## ordered Sc₀.₅Al₀.₅N (Pna2₁)
PET-OMAD-S (machine-learned potential) results
remark: doubtful: it relaxed to a cell whose proportions differ from the given one's by over 8%
formation energy from the elements: -1.61 eV/atom

## ZrW5N6 (P-31m), +0.5% uniaxial strain along [1-100]
PET-OMAD-S (machine-learned potential) results
mean atomic volume: 10.3 Å³ per atom

## WReO₆ (P4/mmm), at 3 GPa
PET-MAD-S 1.6 (machine-learned potential) results
mean atomic volume: 13.2 Å³ per atom

## ScNbMo₂Fe₂ (Imm2)
PBE results
formation energy from the elements: -0.01 eV/atom

## Sn₄Ge₃C (P4̄3m)
LDA results
formation energy from the elements: 0.37 eV/atom

## kesterite Cu₂ZnSnSe₄, -4.5% uniaxial deformation along [001]
PET-OMAD-S (machine-learned potential) results
mean atomic volume: 22.4 Å³ per atom
experiment: unstrained Cu2ZnSnSe4 (I-42m): volume 22.93 Å³/atom (diffraction)

## Ruddlesden–Popper Li₂SrNb₂O₇ (I4/mmm), (001) plane strained biaxially by -2%
PBE results
lattice parameter along the a axis: 3.900 Å
unit cell dimension c: 18.85 Å
calculated density: 4.627 g/cm^3
average nearest-neighbour interatomic distance: 2.037 Å
minimum distance from Nb to its nearest neighbors: 1.892 Å
maximum first-shell bond length around niobium: 2.157 Å
experiment: unstrained Li2SrNb2O7 (I4/mmm): a = 3.958, c = 18.011 Å (diffraction)

## B2 KI
SevenNet-l3i5 (machine-learned potential) results
formation energy from the elements: -1.54 eV/atom
experiment: KI (Fm-3m): formation enthalpy -327.5 kJ/mol (298 K)

## Si₂CGe (Cm), (001) in-plane biaxial strain of -1.5%, no out-of-plane cell relaxation
GFN1-xTB (tight binding) results
density of electronic states g(E) within roughly 0.2 eV on either side of the Fermi level: 0.348 states/eV per atom
strain energy per atom: 5.270 meV atom⁻¹
average in-plane normal stress (+ tensile, − compressive): -3.144 GPa

## B2 IrAl
r²SCAN results
mean atomic volume: 13.4 Å³ per atom

## TaFe₃ (Fm3̄m)
PBEsol results
density of electronic states g(E) within roughly 0.2 eV on either side of the Fermi level: 0.470 states/eV per atom
Fermi velocity averaged over the Fermi surface: 3.276 10⁵ m/s
spin polarisation in the vicinity of the Fermi level: 3.25 %
maximum local spin moment: 2.533 μB

## ThCdSe₃ (Cmcm)
HSE06 results
computed min. direct gap: 1.731 eV